Calculated properties

In₃AlB₂N₆ (Cm), constrained to the Ga₃AlB₂N₆ lattice; r²SCAN (remark: doubtful); hole mass (harmonic mean over directions) 0.695 m_e
Cd3F2Br4 (I4/mmm), at 1.5 GPa; GGA-PBE (remark: doubtful); shortest distance from Cd to its first shell of neighbours 2.137 Å
MgCd2ZnS4 (P3m1); GGA-PBE; hole mass (harmonic mean over directions) 0.427 m_e
potassium metaantimonate (R3̄), +4.5% [0001]/[112̄0] shear strain; MACE-MPA-0 (machine-learned potential); energy relative to the unstrained cell 2.304 meV/atom; shear stress 1.035 GPa
MgZnO2 (P-6m2), -1.5% biaxial strain in the (10-10) plane; LDA; calculated band gap 1.3 eV [measured: Mg0.5Zn0.5O (alloy): band gap 4.5 eV (film, metastable solid solution)]
Ga₄Al₃As₆P (I4̄m2); MACE-MPA-0 (machine-learned potential); volume 23 Å³ per atom
MnFeO₃ (R3c), at 6 GPa; GGA-PBEsol (remark: doubtful); density of states within about 0.2 eV of the Fermi level 0.264 states/eV per atom; spin polarisation near the Fermi level -95.80 %
CuAu-ordered GaAlAs2 (P-4m2), +2% uniaxial strain along [001]; RPBE+D3; energy relative to the unstrained cell 2.155 meV/atom; uniaxial stress, positive in tension 1.488 GPa
LuPb₂NbO₆ (P4/mmm); HSE; calculated smallest direct gap 2.243 eV
CaGeCO (R3m); SevenNet-0 (machine-learned potential) (remark: doubtful: it relaxed to a cell whose proportions differ from the given one's by over 8%); formation energy -0.1 eV per atom
Cd₄S₃Se (P3m1); B3LYP; calculated smallest direct gap 1.988 eV
chromium disilicide (P6₄22), -2.25% (0001) biaxial strain; LDA; lowest optical phonon at the zone centre (negative if imaginary) 215.8 cm⁻¹
GeSc₂Se₂Te₂, 2D slab; r2SCAN+rVV10 (remark: doubtful); ionization potential 6.0 eV
TiTaSi₄ (F222); r²SCAN; density of states within about 0.2 eV of the Fermi level 0.247 states/eV per atom
RbSrBi (Imm2); PET-MAD-S 1.6 (machine-learned potential); shear modulus (Hill average) 9.93 GPa; Young's modulus (Hill average) 25.13 GPa; Poisson's ratio (Hill average) 0.266; longitudinal speed of sound in a polycrystal 2.523 km/s; transverse speed of sound in a polycrystal 1.426 km/s; elastic Debye temperature 134.4 K
Si8C3Ge5 (Cm), +1.2% biaxial strain in the (001) plane; GGA-PBEsol; volume 17 Å³ per atom
C14 Laves phase ZrCr₂; PET-OMat-S (machine-learned potential); volume 15 Å³ per atom [measured: volume 15.54 Å³/atom (diffraction)]
stannite-type copper iron tin selenide, +1.5% (001) biaxial strain; r²SCAN; density of states within about 0.4 eV of the Fermi level 0.256 states/eV per atom; largest spin moment on one atom 3.191 μB
LaPt2B (P6222), +3% biaxial strain in the (0001) plane; PET-OMAD-S (machine-learned potential); volume 18 Å³ per atom [measured: unstrained LaPt2B (P6222): volume 17.38 Å³/atom (diffraction)]
Ta₄Al₃Ru (Im3̄m); GGA-PBE; lowest optical phonon at the zone centre (negative if imaginary) -105.5 cm⁻¹
Na₂Hf₃Cl₈ (R3m), +3% (112̄0) biaxial strain; GGA-PBEsol; calculated band gap 0.2 eV
Ru₂GeSi (P2₁); r²SCAN; shear modulus (Hill average) 100.6 GPa; Young's modulus (Hill average) 258.8 GPa
SnMoTe₄ (P2/m); MS2 (remark: doubtful: it includes the strain energy of another functional's geometry); formation energy -0.1 eV per atom
Sr₂TiMnO₆ (P4/mmm); r²SCAN (remark: not the ground state; doubtful); density of states within about 0.2 eV of the Fermi level 0.067 states/eV per atom; spin polarisation near the Fermi level -26.85 %
PbCdSeTe (P3m1); LDA; volume 34 Å³ per atom
Li2Sr (Fd-3m), on the lattice of Li2Ca; GGA-PBEsol (remark: doubtful); density of states within about 0.2 eV of the Fermi level 0.968 states/eV per atom
BiPb₂TaO₆ (Pmm2); GGA-PBE; lowest optical phonon at the zone centre (negative if imaginary) -133.3 cm⁻¹
AuCuSn₈ (C222), -3.6% (100) biaxial strain; GGA-PBE; calculated band gap 0.0 eV
Ba2ZnSb2 (Ibam), +1% biaxial strain in the (001) plane, other dimensions held; GGA-PBE; energy relative to the unstrained cell 1.947 meV/atom; mean in-plane stress, positive in tension 0.840 GPa
InSc₂BN₄ (Cm); MACE-MPA-0 (machine-learned potential) (remark: without LO-TO splitting); highest zone-center phonon frequency 878 cm⁻¹
Na₃AgS₂ (Ibam); GGA-PBE; mean electron effective mass 0.40 electron masses
HfTaN (Pm), Pm order with 42% unlike pairs; r²SCAN; density of states within about 0.4 eV of the Fermi level 0.320 states/eV per atom; energy relative to the Pm order with 50% unlike pairs 4.027 meV/atom